DFT results

[DFT-r2SCAN] Cd4TeS3 (Pm-3m): volume = 22.5 A^3/atom
[WC] orthorhombic Ca2InN (Cmcm): volume = 21.4 A^3/atom; vs lab value: volume = 22.16 Å³/atom (diffraction)
[PET-MAD-S 1.6+D3(BJ) (machine-learned potential)] orthorhombic Sc5Al2InN8 (Cmm2): volume = 10.6 A^3/atom
[DFT-PBEsol] alpha-MgH2: volume = 10.0 A^3/atom; vs lab value: volume = 10.27 Å³/atom (diffraction)
[DFT-PBE] orthorhombic W2CoB2 (Immm): volume = 10.3 A^3/atom; vs lab value: volume = 10.26 Å³/atom (diffraction)
[DFT-PBEsol] orthorhombic W2Mo3 (Fmmm): volume = 15.5 A^3/atom
[PET-OMAD-S (machine-learned potential)] monoclinic Hf2TaC3 (C2/m): volume = 11.7 A^3/atom
[PET-OMAD-S+D3(BJ) (machine-learned potential)] trigonal In2AsSb (P3m1): volume = 30.3 A^3/atom